Compound & Symmetry & Case & experiment & Theory & Remark & Calculated band gap [eV] \\
\hline
Mg$_{2}$Si$_{2}$PSb$_{3}$ & C2, No. 5 & - & - & HSE06 & - & 1.39 \\
monoclinic Al2STeSe & No. 9 & - & - & WC & - & 2.29 \\
LiTiPdGa & F$\bar{4}$3m, No. 216 & - & - & PBEsol & - & 0.89 \\
Cs2PtH2 & I4/mmm & - & - & r2SCANh & - & 2.36 \\
Mn$_{3}$Pb & Pm$\bar{3}$m, No. 221 & - & - & HSE06 & not the ground state & 0.00 \\
TeO$_{2}$ (tellurium dioxide) & Fdd2, No. 43 & under uniaxial strain of +2% in the [010] direction, other dimensions fixed & unstrained TeO2 (P41212): optical gap 3.5 eV & HSE06 & doubtful: two programs disagree under PBEsol & 4.38 \\
MoN2 & Fd-3m & - & - & MS2 & - & 0.31 \\
Cd$_{3}$Sn$_{2}$ZnO$_{6}$ & C2, No. 5 & - & - & DD-RSH-CAM & - & 2.62 \\
ScGa$_{2}$N$_{3}$ & Imm2, No. 44 & - & - & SCAN0 & - & 4.55 \\
Hg$_{6}$S$_{3}$Se$_{2}$Te & R3m, No. 160 & - & - & PBE0-1/3 & doubtful: the k-mesh, or the interpolation on it, may be too coarse & 0.31 \\
LaPtZn & P$\bar{6}$m2, No. 187 & - & - & HSE06 & - & 0.00 \\
La$_{2}$CoSn & R3m, No. 160 & - & - & AM05 & - & 0.00 \\
Pd$_{6}$Ge$_{2}$S & P$\bar{6}$2m, No. 189 & - & - & MS2 & - & 0.00 \\
AlPd2 & I4/mmm & - & - & HISS & - & 0.00 \\
Y$_{3}$Rh$_{2}$Ag & P4/mmm, No. 123 & (001) plane strained biaxially by +0.75% & - & HSE06 & - & 0.00 \\
Hf$_{6}$CdAg$_{5}$ & Cmm2, No. 35 & - & - & N12 & - & 0.00 \\
Cu$_{2}$SnGeO$_{6}$ & Pmm2, No. 25 & - & - & HSE06+D3(BJ) & not the ground state & 2.50 \\
Ga4TeS3 & P3m1 & -0.75% biaxial strain in the (0001) plane & - & r2SCAN+rVV10 & - & 0.52 \\
MgAg$_{2}$GeS$_{4}$ & I$\bar{4}$, No. 82 & - & - & HSE06 & - & 2.47 \\
ScGaZnO$_{4}$ & R3m, No. 160 & (0001) plane strained biaxially by +1.5% & - & r2SCAN+D3(BJ)-ATM & - & 2.99 \\
CrP (chromium phosphide) & I4$_{1}$md, No. 109 & - & - & PBEsol+SOC & - & 0.00 \\
HgAl$_{2}$ & Fm$\bar{3}$m, No. 225 & - & - & r2SCAN+SOC & - & 0.00 \\
RbLuS2 & P63/mmc & - & RbLuS2 (R-3m): band gap 4.0 eV (doped, band edge in photoluminescence excitation) & SOGGA & - & 2.07 \\
SrRh$_{3}$Sn$_{2}$ & P6mm, No. 183 & fixed CaRh$_{3}$Sn$_{2}$ cell & - & HSE06 & - & 0.00 \\